DFT results

With TM, we obtain for CuS (P6_3/mmc) a V/N of 14.3 Å^3/atom. As measured, CuS (Cmcm) has a volume of 16.71 Å³/atom (8 K, diffraction). With PBEsol, we obtain for Ge2SSeTe2 (P2) (on the lattice of Sn2SSeTe2) a theoretical lowest direct band-gap energy E_dir of 0.472 eV. Calculations on Sm-type Li with MEAM (force field) yield a shear modulus (VRH average) of 5.41 GPa, a Hill-averaged Young's modulus of 14.33 GPa, a Poisson's ratio (Hill) of 0.323, a longitudinal wave speed cL in a polycrystal of 6.182 km s⁻¹, a transverse sound velocity vt of the polycrystalline aggregate of 3.160 km s⁻¹ and a Debye temperature derived from elastic moduli of 380.5 K. Experimentally, Li (Im-3m) has a shear modulus of 4 GPa (298 K, Hill average of elastic constants measured by nanoindentation). Experimentally, Li (bcc, Im-3m) has a Poisson's ratio of 0.36 (polycrystal, derived from measured elastic moduli) and a longitudinal speed of sound of 6030 m/s (293 K). Experimentally, Li (phase not stated) has a transverse speed of sound of 2820 m/s (83 K) and a Debye temperature of 344 K (limit as T approaches 0 K). Experimentally, Li (β (bcc, A2), Im-3m) has a Young's modulus of 11.4 GPa. Calculations on PbZnTe2 (I-42d) with r2SCAN yield an E_form of -0.38 eV/atom. With MACE-MPA-0 (machine-learned potential), we obtain for Sr4CrFeO6 (C2/m) (+0.8% uniaxial strain along [001]) a strain energy Es of 0.186 meV/atom and a uniaxial tensile stress (negative in compression) of 0.570 GPa. With MS1, we obtain for MgZr3P (Pm-3m) an E_form of -0.37 eV/atom. Calculations on NbCo3 (Fm-3m) (fixed NbCu3 cell) with HSE06 yield a theoretical Eg of 0.00 eV. Calculations on ordered In0.8Al0.2P0.2As0.8 (Imm2) with PET-OMAD-S (machine-learned potential) yield an incompressibility of 58 GPa. With PBEsol, we obtain for Zr2RuGe2 (P4/mbm) (uniaxial [110] strain of +0.5%) a V/N of 17.1 Å^3/atom. With PET-OMAD-S (machine-learned potential), we obtain for In5Sn3 (P4/mmm) (remark: doubtful: it relaxed to a cell whose proportions differ from the given one's by over 8%) a lowest optical-branch frequency at the BZ center (negative for an imaginary mode) of 25.57 1/cm. Calculations on NbMoCu3Al3 (Pmm2) (uniaxial [001] strain of -1.2%) with r2SCAN yield a maximum distance from Al to its first-shell neighbors of 2.945 Å and an average transverse strain of 0.422 %. With PET-OMat-S (machine-learned potential), we obtain for TiRuNi2Si5 (P3m1) a lowest optical-branch frequency at the BZ center (negative for an imaginary mode) of 88.65 1/cm.